Simulation summary

According to PBEsol, Ag1 Ga1 Ni1 Sc1 (P63mc, hexagonal) has a computed electronic band gap of 0.00 eV.
At the HSE06@PBE level, Br1 Cl1 Sn1 (Cmmm, orthorhombic) shows a computed electronic band gap of 2.24 eV.
At the vdW-DF-C09 level, TiNi2Si6 (P-3m1) shows a computed electronic band gap of 0.00 eV.
According to r²SCAN50, quicklime (CaO) (Pm-3m, cubic) (at 6 gigapascals) has a computed electronic band gap of 8.03 eV. In the lab, CaO (Fm-3m) at ambient pressure shows a band gap of 7.03 eV.
According to r2SCAN, Cd2 Ni3 Pd3 (Pmmm, orthorhombic) has a computed electronic band gap of 0.00 eV.
According to HSE06, As1 N2 P1 Sr4 Zn2 (Pm, monoclinic) has a computed electronic band gap of 1.60 eV.
At the r2SCAN level, silver tantalate (AgTaO3) (C2/m, monoclinic) shows a computed electronic band gap of 2.09 eV.
At the PBEsol level, Cu2 In1 (I4/mmm, tetragonal) shows a computed electronic band gap of 0.00 eV.
According to HSE06, Cu1 Nb6 P2 (P-62m, hexagonal) (in the unit cell of Zr6CuP2) has a computed electronic band gap of 0.00 eV.
At the r2SCAN level, Ba1 Ca1 Cu1 Ge3 Zn4 (P-4m2, tetragonal) (-3% (001) biaxial strain) shows a computed electronic band gap of 0.00 eV.
At the rev-vdW-DF2 level, Pb5 S2 Se2 Te1 (C2/m, monoclinic) shows a computed electronic band gap of 0.44 eV.
At the DSH level, alpha-PbO2-type tin dioxide (Pbcn, orthorhombic) (-1.5% (100) biaxial strain) shows a computed electronic band gap of 4.15 eV. When SnO2 (Pbcn) is measured, the band gap is 3.74 eV (film, optical transmission).
At the HISS level, Mn2Au4Zn3 (C2/m) shows a computed electronic band gap of 0.00 eV.
At the CAM-B3LYP level, Na2 O3 Pt1 (C2/m, monoclinic) shows a computed electronic band gap of 6.39 eV.
According to WC, Zn8AlGa (C2/m) has a computed electronic band gap of 0.00 eV.
At the HSE06 level, Cu4 La4 O4 S1 Se3 (P4mm, tetragonal) (under uniaxial strain of +1.6% in the [110] direction, other dimensions fixed) shows a computed electronic band gap of 2.71 eV.